Calculated properties

At the HSE level, Ba₂YTaO₆ (barium yttrium tantalate) (space group #87) shows a volume of 15.0 Å3/atom.

At the r²SCAN level, Ag2 Ba1 Ge1 S1 Se3 (space group #1) (+2% strain applied along the [100] axis) shows a volume of 26.5 Å3/atom.

At the SevenNet-l3i5 (machine-learned potential) level, Si7C (space group P-4m2) (at 5 GPa) shows a volume of 16.9 Å3/atom.

According to HSE, Cu1 Nb1 O3 (space group #12) ((100) plane strained biaxially by +3%) has a volume of 14.6 Å3/atom. When unstrained Cu1 Nb1 O3 (C2/m) is measured, the volume is 13.54 Å³/atom (diffraction).

According to MACE-MPA-0 (machine-learned potential), Cu3 S2 (space group #155) has a volume of 15.6 Å3/atom.

According to HSE06+D3, SO2 (space group Aea2) (at 1 GPa) has a volume of 17.1 Å3/atom. In experiments on SO2 (Aea2) at ambient pressure, the volume is 18.45 Å³/atom (143 K, diffraction).

At the r²SCAN level, CsCl-type RuSi (space group Pm-3m) (-2.4% uniaxial strain along [111]) shows a volume of 12.3 Å3/atom.

At the r²SCAN level, Pb3 S1 Se1 Te3 Zn2 (space group #8) shows a volume of 32.2 Å3/atom.

At the GGA-PBEsol level, Ca4 Ga4 O13 Sc2 (space group #121) shows a volume of 16.3 Å3/atom.

According to LDA, Al1 Pt2 (space group #225) has a volume of 15.5 Å3/atom.

According to PET-OMAD-S (machine-learned potential), In2AlBAs4 (space group Amm2) (at 2 GPa) has a volume of 22.2 Å3/atom.

According to PET-MAD-S 1.6 (machine-learned potential), In1 Zr7 (space group #225) has a volume of 22.9 Å3/atom.

According to GGA-PBEsol, Al2 In1 P3 (space group #156) ((0001) plane strained biaxially by +0.5%) has a volume of 22.1 Å3/atom.

According to optB86b-vdW, Cu3Te (space group Pm-3m) has a volume of 15.1 Å3/atom.

According to SevenNet-l3i5+D3(BJ) (machine-learned potential), Mo2 S5 Te1 W1 (space group #156) has a volume of 18.2 Å3/atom.

At the r²SCAN level, SrYO4 (space group Cm) shows a volume of 14.7 Å3/atom.